Formula & Space group & System & Theory & V/N [Å³/atom] & experiment \\
\hline
orthorhombic B1 C1 Ni4 Sc2 Si2 & Amm2, no. 38 & - & AM05 & 11.4 & - \\
trigonal Nb1 S1 Se3 W1 & P3m1, no. 156 & - & r²SCAN+D3(BJ) & 20.6 & - \\
trigonal Ca1 Te2 Zn1 & P$\bar{3}$1m, no. 162 & - & HSE12 & 28.4 & - \\
tetragonal Bi1 Hg1 Na1 S4 & I$\bar{4}$, no. 82 & - & PBEsol & 29.5 & - \\
cubic Al1 Ba2 Nb1 O6 & Fm$\bar{3}$m, no. 225 & - & r2SCAN & 12.7 & - \\
KSbSe2 & R-3m & - & PET-OMat-S+D3(BJ) (machine-learned potential) & 28.6 & KSbSe2 (P-1): volume 30.48 Å³/atom (diffraction) \\
Ga2AlBAs4 & P3m1 & - & HSE06 & 20.6 & - \\
cubic Al2 Ni1 Pt1 & Fm$\bar{3}$m, no. 225 & - & PBEsol & 13.1 & - \\
Hf2PdAu & Fm-3m & - & TM & 18.4 & - \\
NiAg2SnTe4 & I-42m & - & PBEsol & 29.3 & - \\
hexagonal C2 Sn1 Zn1 Zr4 & P$\bar{6}$m2, no. 187 & - & r²SCAN+D3(BJ)+SOC & 17.3 & - \\
Nb3SeS8 & C2/m & - & rVV10 & 20.6 & - \\
tetragonal Ru2 Zn1 Zr1 & P4/mmm, no. 123 & - & HSE12s & 15.0 & - \\
rhombohedral Cl6 Li2 Rb1 Y1 & R$\bar{3}$, no. 148 & - & r2SCAN & 29.3 & - \\
tetragonal B1 Ni1 & I4$_1$/amd, no. 141 & - & PBEsol & 7.9 & B1 Ni1 (Cmcm): volume 8.02 Å³/atom (diffraction) \\
rhombohedral Al1 As2 In3 Sb2 & R3m, no. 160 & - & PBEsol & 29.9 & - \\
hexagonal As1 K4 Na2 Sb1 & P$\bar{6}$m2, no. 187 & - & PBEsol & 34.3 & - \\
orthorhombic Bi1 F2 S2 Sb1 & Pmn2$_1$, no. 31 & - & r²SCAN+D3(BJ)-ATM+SOC & 18.9 & - \\
orthorhombic Au2 Ga1 Pd1 & Fmmm, no. 69 & - & HSE06 & 16.3 & - \\
tetragonal Ge1 Hf2 N4 & I$\bar{4}$2d, no. 122 & - & r²SCAN+D3(BJ) & 12.6 & - \\
monoclinic Lu2 O7 Ti2 & C2/m, no. 12 & uniaxially strained by +1.5% along [001] & r²SCAN+SOC & 14.2 & - \\
Ti2Cr & Cmcm & at 2 GPa & PET-OMAD-S (machine-learned potential) & 14.3 & - \\
half-Heusler ZrPtSn & - & - & PET-OMAD-S (machine-learned potential) & 21.2 & - \\
K2S & Fm-3m & - & r2SCAN & 33.9 & volume 33.65 Å³/atom (diffraction) \\